First-principles data

Crystal; Symmetry; System; Method; Calculated energy band gap [eV]; lab value
rutile GeO2; No. 136; at a pressure of 7.5 GPa; r²SCAN; 2.6; GeO2 (rutile, P42/mnm) at ambient pressure: band gap = 4.68 eV (10 K, optical absorption)
PbSi3C; No. 12; -; GGA-PBE; 0.0; -
Zn3Cd; No. 25; -; revTPSS; 0.0; -
PtTe; No. 166; +2% (0001) biaxial strain, out-of-plane dimension fixed; GGA-PBEsol; 0.0; unstrained PtTe (R-3m): band gap = 0 eV (a metal, no gap)
KO3Cl phase II; -; -; DFT-LDA; 4.7; KO3Cl (P21/m): band gap = 8.0 eV (reflection and photoemission yield spectra)
InBN2; No. 156; at a pressure of 6 GPa; HSE; 1.9; -
InSc2N3; No. 164; -; GW (G0W0 from PBE); 2.0; -
Sn2SeTe; P4/mmm; +0.75% biaxial strain in the (100) plane; WC; 0.0; -
ZrBaO3; No. 99; at a pressure of 8 GPa; r²SCAN0; 6.0; ZrBaO3 (cubic perovskite, Pm-3m) at ambient pressure: band gap = 5.3 eV
MoCrB8; No. 12; +1% isotropic strain within the (010) plane; r²SCAN+rVV10; 0.0; -
ClF3; No. 36; -; PBEsol+D3(BJ); 2.7; -
GaInAlN3; Imm2; on the lattice of ScInAlN3; DFT-LDA; 0.8; -